First-principles data

orthorhombic TiSiO₄ (space group Pmmm) by PBE0 => calculated band gap 3.61 eV
scheelite-type MoBaO₄ by DFT-LDA => calculated band gap 4.08 eV; vs expt.: band gap 4.43 eV (Urbach fit of absorption edge)
rhombohedral InScN₂ (space group R3̄m) by HSE06 hybrid DFT => calculated band gap 3.06 eV
rhombohedral MgHg₂PbTe₄ (space group R3m) by HSE06 hybrid DFT => calculated band gap 0.83 eV
LuBiO4 (space group P21/c), -0.5% uniaxial strain along [001] by DFT (PBEsol) => calculated band gap 0.68 eV
tetragonal LaTeSe₂O (space group P4/nmm), +2.25% biaxial strain in the (001) plane, other dimensions held by HSE06 hybrid DFT => calculated band gap 0.00 eV
orthorhombic Fe₂TaB₄ (space group Immm) by DFT (PBEsol) => calculated band gap 0.00 eV
tetragonal In₄CuNi₅ (space group P4/mmm) by N12 => calculated band gap 0.00 eV